compound, space group, experimental value, theory, remark, result
Ce3CoAlS7, P63, -, HSE06, -, theoretical Eg^dir 1.97 eV
rhombohedral ScGaCr2O6, #146, -, HSE06, -, theoretical Eg^dir 4.33 eV
TaON, I41md, "TaON (C2/m): smallest direct gap 2.59 eV (powder, optical); TaON (P21/c): band gap 2.5 eV", r2SCAN, -, theoretical Eg^dir 2.34 eV; theoretical band gap with SOC 1.94 eV
monoclinic U2Pu3O10, #12, -, HSE06, -, theoretical Eg^dir 0.91 eV
monoclinic MnSbTe2I, #12, -, HSE06, -, theoretical Eg^dir 1.75 eV; theoretical band gap with SOC 1.45 eV
Cu3(P2O7)2, P21/c, -, HSE06, -, theoretical Eg^dir 0.35 eV
trigonal Cs2Sb2B2O7, #164, -, r2SCAN, -, theoretical Eg^dir 3.69 eV; theoretical band gap with SOC 3.45 eV
orthorhombic RbLiCmO3, #63, -, HSE06, -, theoretical Eg^dir 1.01 eV
trigonal BaCaAg2P2, #164, -, HSE06, -, theoretical Eg^dir 1.02 eV; theoretical band gap with SOC 0.55 eV
tetragonal Cs2SnIBr3, #107, -, r2SCAN+rVV10, -, theoretical Eg^dir 1.24 eV; theoretical band gap with SOC 1.06 eV
trigonal SrAg2(CO3)2, #147, -, HSE06, -, theoretical Eg^dir 4.80 eV; theoretical band gap with SOC 3.99 eV
tetragonal La3Nb2N5Se2, #139, -, HSE06, -, theoretical Eg^dir 0.47 eV; theoretical band gap with SOC 0.33 eV; theoretical direct band gap with SOC 0.33 eV
triclinic Li5Ni3Sn2O10, #2, -, HSE06, -, theoretical Eg^dir 1.53 eV; theoretical band gap with SOC 1.38 eV
rhombohedral RbLi2PuCl6, #148, -, HSE06, -, theoretical Eg^dir 3.68 eV
orthorhombic BeC4O4·4H2O, #63, -, HSE06, -, theoretical Eg^dir 4.67 eV; theoretical band gap with SOC 4.61 eV
monoclinic Sr3In2As4, #12, -, r2SCAN+rVV10, -, theoretical Eg^dir 0.72 eV
monoclinic HfV3O9, #9, -, HSE06, -, theoretical Eg^dir 1.98 eV; theoretical band gap with SOC 1.84 eV
tetragonal Ba4Co2Se4I5, #87, -, r2SCAN+rVV10, -, theoretical Eg^dir 0.52 eV; theoretical band gap with SOC 0.30 eV
monoclinic Ca3La2Si4, #14, -, r2SCAN, -, theoretical Eg^dir 0.36 eV
monoclinic NaSi2BO6, #15, -, HSE06, -, theoretical Eg^dir 7.48 eV; theoretical band gap with SOC 7.10 eV
monoclinic Cs3MoS3, #12, -, HSE06, -, theoretical Eg^dir 1.89 eV; theoretical band gap with SOC 1.76 eV
NaBiHgF6, P3, -, r2SCAN, -, theoretical Eg^dir 4.22 eV; theoretical band gap with SOC 3.59 eV
orthorhombic C12H12DyNaO12, #20, -, HSE06, 4f levels left out, theoretical Eg^dir 3.77 eV
monoclinic C7H7BrO2, #4, -, HSE06, -, theoretical Eg^dir 5.85 eV; theoretical band gap with SOC 5.78 eV
orthorhombic platinum diselenide (PtSe2), #62, "PtSe2 (1T, P-3m1): band gap 0.62 eV (film, bilayer, scanning tunneling spectroscopy)", HSE06, -, theoretical Eg^dir 0.89 eV; theoretical band gap with SOC 0.20 eV; theoretical direct band gap with SOC 0.87 eV
rhombohedral K3(B12H12)Cl, #166, -, r2SCAN, -, theoretical Eg^dir 5.80 eV
monoclinic ThAs8O18, #15, -, r2SCAN, -, theoretical Eg^dir 4.60 eV; theoretical band gap with SOC 4.47 eV
monoclinic SrPuH2Cl8, #12, -, HSE06, -, theoretical Eg^dir 2.65 eV
rhombohedral K2PbNp3S8, #160, -, HSE06, -, theoretical Eg^dir 2.27 eV
monoclinic C6H16N4O6, #14, -, HSE06, -, theoretical Eg^dir 5.63 eV; theoretical band gap with SOC 5.63 eV
monoclinic SrAu2GeSe2S2, #5, -, HSE06, -, theoretical Eg^dir 1.59 eV; theoretical band gap with SOC 1.39 eV; theoretical direct band gap with SOC 1.54 eV
triclinic silica (SiO2), #1, "SiO2 (P42/mnm): optical gap 8.75 eV (single crystal, 290 K, optical absorption threshold)", r2SCAN, -, theoretical Eg^dir 6.39 eV